Task: estimate the HSE06 result for orthorhombic HfTaWMo (space group Pmmm, No. 47).
Answer: cell volume per atom 17.4 Å^3/atom

Q: What does PET-OMat-S (machine-learned potential) give for LaCo2SiAs (space group I4mm)?
A: The cell volume per atom is 16.7 Å^3/atom.

Q: What does r2SCAN+SOC give for hexagonal Sc<sub>3</sub>CuZn<sub>3</sub>Si<sub>2</sub> (space group P-62m, No. 189)?
A: The cell volume per atom is 16.1 Å^3/atom.

Task: estimate the SevenNet-l3i5 (machine-learned potential) result for hexagonal IrRu<sub>3</sub> (space group P6<sub>3</sub>/mmc, No. 194).
Answer: cell volume per atom 14.1 Å^3/atom

Task: estimate the PBEsol+U result for rhombohedral CrAlF<sub>6</sub> (space group R-3, No. 148).
Answer: cell volume per atom 10.9 Å^3/atom

Q: What does vdW-DF3-opt1 give for YScAl2N4 (space group P4/mmm)?
A: The cell volume per atom is 11.0 Å^3/atom.

Q: What does r²SCAN give for tetragonal TaMnIr<sub>2</sub> (space group I-4m2, No. 119) (remark: not the ground state)?
A: The cell volume per atom is 14.9 Å^3/atom.

Experiment gives ZrGeO4 (I41/a) a volume of 10.41 Å³/atom (diffraction).
Q: What does rigid-ion Morse (force field) give for orthorhombic ZrGeO<sub>4</sub> (space group Cmmm, No. 65)?
A: The cell volume per atom is 11.1 Å^3/atom.

Task: estimate the rVV10 result for trigonal Hf<sub>2</sub>TaSe<sub>3</sub>Te<sub>3</sub> (space group P3m1, No. 156) (biaxial ε<sub>∥</sub> = -4.5%, (0001) plane).
Answer: cell volume per atom 25.6 Å^3/atom

Q: What does mBEEF give for rhombohedral ordered Ga<sub>0.8</sub>Al<sub>0.2</sub>P<sub>0.2</sub>Sb<sub>0.8</sub> (space group R3m, No. 160)?
A: The cell volume per atom is 27.2 Å^3/atom.

Q: What does PET-MAD-S 1.6 (machine-learned potential) give for orthorhombic Ge<sub>2</sub>Sn<sub>4</sub>SiC (space group Amm2, No. 38) (uniaxial strain ∥ [100]: -0.8%)?
A: The cell volume per atom is 24.9 Å^3/atom.

Task: estimate the AM05 result for cubic W<sub>2</sub>VMo (space group Fm-3m, No. 225).
Answer: cell volume per atom 14.8 Å^3/atom

Q: What does PBEsol give for orthorhombic In<sub>2</sub>NP (space group Pmn2<sub>1</sub>, No. 31)?
A: The cell volume per atom is 19.8 Å^3/atom.

Task: estimate the PBEsol result for In2Ga2AlAs3P2 (space group Cm).
Answer: cell volume per atom 23.7 Å^3/atom

Q: What does HSE03 give for tetragonal Sc<sub>3</sub>FeRh<sub>2</sub> (space group P4/mmm, No. 123) (remark: doubtful)?
A: The cell volume per atom is 16.9 Å^3/atom.

Q: What does PBEsol give for Y2ScZrP4 (space group P2/m)?
A: The cell volume per atom is 19.8 Å^3/atom.

Q: What does PET-OMAD-S (machine-learned potential) give for hexagonal MoN<sub>2</sub> (space group P6<sub>3</sub>/mmc, No. 194)?
A: The cell volume per atom is 9.3 Å^3/atom.

Task: estimate the PBEsol result for cubic MgY<sub>3</sub>C (space group Pm-3m, No. 221) (uniaxial strain ∥ [110]: +1%).
Answer: cell volume per atom 24.1 Å^3/atom

Q: What does SOGGA give for orthorhombic Ru<sub>2</sub>CuAl<sub>3</sub> (space group Cmmm, No. 65)?
A: The cell volume per atom is 13.0 Å^3/atom.

Q: What does SOGGA11 give for Cu5Si (space group P-62m)?
A: The cell volume per atom is 12.8 Å^3/atom.

Q: What does r2SCAN+SOC give for orthorhombic NbMo<sub>4</sub>Si (space group Amm2, No. 38) (uniaxial strain ∥ [001]: +2%)?
A: The cell volume per atom is 15.5 Å^3/atom.

Q: What does PBEsol give for BaMg2PtSi (space group I4mm)?
A: The cell volume per atom is 22.9 Å^3/atom.

Q: What does r2SCAN+D3(BJ)-ATM give for rhombohedral Ti<sub>2</sub>Ge<sub>5</sub>C<sub>7</sub> (space group R3m, No. 160) (biaxial ε<sub>∥</sub> = +2.4%, (0001) plane)?
A: The cell volume per atom is 12.7 Å^3/atom.

Q: What does MS-B86bl give for monoclinic CoB<sub>2</sub>O<sub>4</sub> (space group C2/c, No. 15) (remark: not the ground state)?
A: The cell volume per atom is 7.9 Å^3/atom.